When Ru7Rh3 [P-6m2] (+4.5% shear strain between [1-100] and [0001]) is calculated with DFT-PBEsol, the theoretical E_g is 0.00 eV.
When PbBi5 intermetallic [P-62m] (under 1.5 GPa pressure) is calculated with DFT-PBEsol (remark: doubtful), the density of states N(E) averaged over approximately E_F ± 0.2 eV is 0.547 states/eV per atom.
We ran PBE+D3 on germanium nitride (Ge3N4) [P31c] and found that its electron effective mass m* is 0.25 mₑ.
We ran MACE-MPA-0 (machine-learned potential) on TiSi2O6 [C2] (-2% uniaxial strain along [010]) and found that its average volume per atom is 15.0 Å^3/atom.
When K2NiO2 [I4/mmm] is calculated with MACE-MPA-0 (machine-learned potential), the average volume per atom is 21.3 Å^3/atom. Measurements on it find a volume of 20.06 Å³/atom (diffraction).
We ran DFT-r2SCAN on calcium magnesium metasilicate diopside (remark: without LO-TO splitting) and found that its highest Γ-point phonon frequency is 1069 cm-1. As measured, it has a highest zone-centre phonon of 1074 cm⁻¹ (powder, FTIR absorption peak).
When open-framework silicon (Si24) [Cmcm] (uniaxial strain ε = -3.6% along [010]) is calculated with Tersoff (force field), the strain energy is 10.64 meV per atom and the σ (uniaxial, tension positive) is -4.174 GPa.
When strontium copper gold antimonide (SrCu3AuSb2) [R3m] is calculated with DFT-PBEsol, the E_form is -0.25 eV per atom.
When tetragonal Ruddlesden-Popper Sr3Hf2O7 [I4/mmm] (uniaxial strain ε = +2% along [110]) is calculated with DFT-PBEsol, the cell length a is 4.111 Å, the unit-cell edge length c is 20.71 Å, the mass per unit volume is 6.944 g/cm3, the mean NN distance is 2.178 Å, the shortest bond length from Hf to its first coordination sphere is 2.052 Å and the maximum first-shell Hf–neighbour separation r_max is 2.066 Å.
When Sn3C2Ge [P3m1] (at 2 GPa) is calculated with DFT-PBEsol, the density of states N(E) averaged over approximately E_F ± 0.2 eV is 0.241 states/eV per atom.
We ran DFT (LDA) on perovskite lanthanum scandate and found that its E_form is -3.87 eV per atom.
We ran MACE-MPA-0+D3(BJ) (machine-learned potential) on magnesium zinc oxide (Mg5ZnO6) [P31m] (under +0.75% shear between [11-20] and [0001]) and found that its strain energy is 0.103 meV per atom and its shear stress σ_s is 0.374 GPa.
We ran revPBE on Zr5C2N3 [C2/m] and found that its average volume per atom is 12.7 Å^3/atom.
When In2Ga2SSe3 [P3m1] is calculated with PBE+D3(BJ), the c13 is 12.55 GPa, the c33 is 36.59 GPa, the c44 is 9.53 GPa and the Hill-averaged Poisson ratio is 0.262.
When 3C-silicon carbide [F-43m] is calculated with PW91, the theoretical smallest valence-to-conduction band gap at the same k-point is 4.561 eV. Experimentally, it has a smallest direct gap of 6.0 eV (cubic, 300 K).
We ran PET-OMat-S+D3(BJ) (machine-learned potential) on CdHgTe2 [P3m1] (+2% biaxial strain in the (0001) plane) and found that its strain energy is 6.384 meV per atom and its ⟨σ_∥⟩ (tension positive) is 1.389 GPa.
We ran PBE+D3(BJ) on RbLuAsI [R3m] and found that its harmonic average of the effective mass of holes over crystal directions is 0.779 mₑ, its Voigt–Reuss–Hill shear modulus is 17.91 GPa, its modulus of elasticity (Hill average) is 45.06 GPa, its c11 is 58.61 GPa and its c12 is 19.06 GPa.
We ran MACE-MPA-0 (machine-learned potential) on hafnium niobium nitride (Hf5NbN6) [P-3m1] and found that its average volume per atom is 11.6 Å^3/atom.
When Cs2LaYZn2Te6 [C2/m] (uniaxial strain ε = -1% along [001]) is calculated with PET-OMat-S (machine-learned potential), the average volume per atom is 38.9 Å^3/atom.
We ran LDA (VWN) on BiTe [P-3m1] (+1.2% biaxial strain in the (0001) plane) and found that its theoretical E_g is 0.00 eV.
We ran DFT (LDA) on molybdenum tungsten sulfide (MoWS4) [P-6m2] ((0001) biaxial strain, ε = +2%) (remark: without LO-TO splitting) and found that its highest Γ-point phonon frequency is 464 cm-1.
We ran BLYP on lanthanum yttrium aluminum oxide (La2YAlO6) [P4/mmm] (remark: doubtful) and found that its harmonic average of the effective mass of holes over crystal directions is 0.701 mₑ.
When MgZnSi2O6 [R3] is calculated with DFT-r2SCAN, the theoretical smallest valence-to-conduction band gap at the same k-point is 5.617 eV.
When GeSi2N4 [P21/m] is calculated with GFN1-xTB (tight binding), the electron effective mass m* is 0.98 mₑ.